First-principles data

| Formula | Space group | Method | Calculated bandgap energy [eV] | experiment |
|---|---|---|---|---|
| YZrNi2Si2 | P21/m | r2SCAN meta-GGA | 0.00 | - |
| MgWN2 | R3m | HSE06 hybrid DFT | 1.68 | - |
| delafossite AgScO2 | - | HSE06 hybrid DFT | 3.51 | optical gap = 3.8 eV (powder, diffuse reflectance) |
| CdIn2S4 | Fd-3m | HSE06 hybrid DFT | 2.22 | band gap = 2.35 eV (single crystal, room-temperature optical absorption) |
| Ca2ZnO3 | Cmc21 | HSE06 hybrid DFT | 4.08 | - |
| Sc2VTe5 | C2/m | r²SCAN+rVV10 | 0.00 | - |
| B3Se | P-3m1 | HSE06 hybrid DFT | 3.77 | - |
| Cu2Mn3Te4 | I-42m | r²SCANh | 1.97 | - |
| K4UO2(CO3)3 | C2/c | HSE06 hybrid DFT | 4.40 | - |
| BiFeInTe4 | Pc | r²SCAN+rVV10 | 0.28 | - |
| AlSnAsO4 | P-1 | r²SCAN+rVV10 | 0.00 | - |
| HgTeS3 | R3c | HSE06 hybrid DFT | 2.30 | - |
| WMo2N3 | P4/mmm | r2SCAN meta-GGA | 0.00 | - |
| MnIrGe | Pnma | r²SCAN+rVV10 | 0.00 | - |
| MgHfZn2 | P4/mmm | r2SCAN meta-GGA | 0.00 | - |
| InAl2TiO6 | Pnnm | r²SCAN+U | 2.24 | - |
| Cu4CrSe5 | R3m | r²SCAN+rVV10 | 0.00 | - |
| La2FeVO6 | P-1 | r²SCAN+U | 0.96 | - |
| PtP2S6 | C2/m | DD-RSH-CAM with spin-orbit coupling | 2.36 | - |
| MnSc2HfSe6 | P2/c | r²SCAN+rVV10 | 0.95 | - |
| Ti4Ta2C5 | C2/m | r2SCAN meta-GGA | 0.00 | - |
| ScInSe3 | R3m | r²SCAN+rVV10 | 1.37 | - |
| Li5NbO4 | P63/mmc | r2SCAN meta-GGA | 1.00 | - |
| Na2Ba5Sr10Si32 | P1 | HSE06 hybrid DFT | 1.23 | - |